1. MnCoGe (space group P63/mmc): HISS electronic DOS in a window of about ±0.2 eV centered on the Fermi energy 0.214 states/eV per atom, spin polarization around the Fermi energy -6.47 %, largest local spin magnetic moment μ_spin 3.893 Bohr magnetons [experiment: ordered moment = 2.4 μB (hexagonal Ni2In-type, for Mn, NMR)]
2. NiFeB2 (space group P2_1/m): PBEsol electronic DOS in a window of about ±0.2 eV centered on the Fermi energy 0.465 states/eV per atom
3. Ga2Mn2YC (space group P4/mmm), neutral C monovacancy, supercell size: 24 atoms, reference: pure elements: PBEsol energy of formation 1.32 eV
4. Si(110) surface (space group C2/m), H-capped slab of thickness 10.8 Å: HSE06 calculated electronic band gap 2.52 eV [experiment: Si (Fd-3m): band gap = 1.14 eV (undoped)]